{"formula": "monoclinic ordered In2Se2.5S0.5", "sg": "Cm", "case": "[010] axis strained uniaxially by +2.4%", "xc": "rVV10", "volume [Å³/atom]": 26.8}
{"formula": "orthorhombic ordered Ba0.5Ca0.5Ga2O4", "sg": "Imm2", "case": "pressure: 5 GPa", "xc": "optB88-vdW", "theoretical band gap [eV]": 3.41}
{"formula": "Pb2SSe", "sg": "P-4m2", "xc": "HSE12", "theoretical band gap [eV]": 1.31, "measured": "PbS0.5Se0.5 (alloy, Fm-3m): band gap 0.33 eV (300 K)"}
{"formula": "monoclinic LuInRb2S4", "sg": "P2/m", "xc": "r²SCAN", "static permittivity": 12.4}
{"formula": "SrThF6", "sg": "R-3", "xc": "r²SCAN0", "theoretical band gap [eV]": 9.91}
{"formula": "rhombohedral ordered Sr1.5Ca0.5NF", "sg": "R-3m", "xc": "DSH", "theoretical band gap [eV]": 3.36}
{"formula": "InAlP2", "sg": "Pmmn", "xc": "GGA-PBEsol", "energy of formation [eV/atom]": -0.18}
{"formula": "tetragonal RuBaAs", "sg": "P4/nmm", "xc": "AM05", "remark": "doubtful: it relaxed to a cell whose proportions differ from the given one's by over 8%", "volume [Å³/atom]": 26.7}
{"formula": "SrPbHf2O6", "sg": "Imm2", "xc": "HLE17", "hole mass (harmonic mean over directions) [m_e]": 2.256}
{"formula": "C54 Al2Ru", "case": "-3% equibiaxial strain in (001)", "xc": "rSCAN", "energy relative to the unstrained cell [meV/atom]": 32.97, "mean in-plane stress, positive in tension [GPa]": -13.66}
{"formula": "tetragonal SnCuTi2", "sg": "P4/mmm", "xc": "AM05", "energy of formation [eV/atom]": -0.28}
{"formula": "cubic AuCaBa3", "sg": "Pm-3m", "xc": "vdW-DF-cx", "lowest optical phonon at the zone centre (negative if imaginary) [cm⁻¹]": 33.82}
{"formula": "tetragonal Ir2RhNb", "sg": "P4/mmm", "xc": "PET-OMAD-S (machine-learned potential)", "elastic constant C44 [GPa]": 209.2, "Poisson's ratio (Hill average)": 0.239, "longitudinal speed of sound in a polycrystal [km/s]": 5.535, "transverse speed of sound in a polycrystal [km/s]": 3.240, "elastic Debye temperature [K]": 438.5}
{"formula": "Mg2TeS", "sg": "Cm", "xc": "HSE06+D3(BJ)", "theoretical band gap [eV]": 2.59}
{"formula": "cubic Pd2LiSi", "sg": "Fm-3m", "xc": "AM05", "volume [Å³/atom]": 12.6}
{"formula": "trigonal GaSnCsCl6", "sg": "P312", "xc": "GGA-PBEsol", "lowest optical phonon at the zone centre (negative if imaginary) [cm⁻¹]": -39.04, "mean electronic relative permittivity": 3.062, "long-wavelength refractive index (mean over directions)": 1.750, "birefringence (extraordinary less ordinary index)": -0.205}
{"formula": "monoclinic InAlAg2MgSr", "sg": "C2/m", "xc": "r²SCAN", "density [g/cm³]": 5.489, "mean distance to the nearest neighbour [Å]": 2.837, "lattice constant a [Å]": 17.20, "lattice constant b [Å]": 4.637, "lattice constant c [Å]": 8.043, "β of the conventional cell [°]": 117.7}
{"formula": "rhombohedral ZnBiAsO", "sg": "R-3m", "xc": "CAM-B3LYP", "theoretical band gap [eV]": 2.66}
{"formula": "orthorhombic InAgSr", "sg": "Imm2", "xc": "rev-vdW-DF2", "density of states within about 0.4 eV of the Fermi level [states/eV per atom]": 0.566}
{"formula": "SrAuAg", "sg": "P-1", "xc": "r²SCAN", "volume [Å³/atom]": 25.0}
{"formula": "La2AsSe", "sg": "P4/mmm", "xc": "GGA-PBEsol", "elastic Debye temperature [K]": 278.4}
{"formula": "D03 triiron aluminide", "case": "+2% biaxial strain parallel to (001), zero out-of-plane strain", "xc": "r²SCAN+SOC", "density of states within about 0.2 eV of the Fermi level [states/eV per atom]": 0.815, "largest spin moment on one atom [μB]": 2.695, "largest orbital moment on one atom, in size [μB]": 0.062, "measured": "unstrained Fe3Al (Fm-3m): ordered moment 1.46 μB (for Fe, Fe II site, average)"}
{"formula": "cubic BAs", "sg": "F-43m", "case": "+2% biaxial strain in the (110) plane, other dimensions held", "xc": "DD-r²SCANH", "theoretical smallest direct gap [eV]": 3.653, "measured": "unstrained BAs (zinc blende, F-43m): smallest direct gap 4.12 eV (300 K, spectroscopic ellipsometry)"}
{"formula": "trigonal RuInLiH6", "sg": "P312", "xc": "HSE", "theoretical band gap [eV]": 2.93}